Simulation summary

NaLiSeO4 in I-4 was studied in SevenNet-l3i5 (machine-learned potential) (remark: without LO-TO splitting), where its highest-frequency Γ mode without LO–TO splitting equals 819 cm^-1.
Within HSE06 hybrid DFT, zinc sulfide in P3m1 (+1% biaxial strain parallel to (10-10)) (remark: without LO-TO splitting) is found to have a highest-frequency Γ mode without LO–TO splitting of 339 cm^-1. As measured, unstrained ZnS (F-43m) has a highest zone-centre phonon of 276.9 cm⁻¹ (inelastic neutron scattering at room temperature).
Within r2SCAN meta-GGA, ScGaN2 in P3m1 (-1.5% uniaxial strain along [1-100]) (remark: without LO-TO splitting) is found to have a highest-frequency Γ mode without LO–TO splitting of 640 cm^-1.
Within GGA-PBEsol, Pb3MgZnTe5 in R3m (remark: without LO-TO splitting) is found to have a highest-frequency Γ mode without LO–TO splitting of 209 cm^-1.
wurtzite magnesium selenide (-4.5% (10-10) biaxial strain, out-of-plane dimension fixed) was studied in PBEsol+D3(BJ)+SOC (remark: without LO-TO splitting), where its highest-frequency Γ mode without LO–TO splitting equals 341 cm^-1.
Within GGA-PBEsol, MgHgZn2O4 in P3m1 (remark: without LO-TO splitting) is found to have a highest-frequency Γ mode without LO–TO splitting of 575 cm^-1.
MgCd2F6 in P-31m (using the MgZn2F6 cell parameters) was studied in r2SCAN meta-GGA (remark: without LO-TO splitting), where its highest-frequency Γ mode without LO–TO splitting equals 614 cm^-1.
Within r2SCAN+D3(BJ), NbSe2Cl2 in C2/m (remark: without LO-TO splitting) is found to have a highest-frequency Γ mode without LO–TO splitting of 354 cm^-1.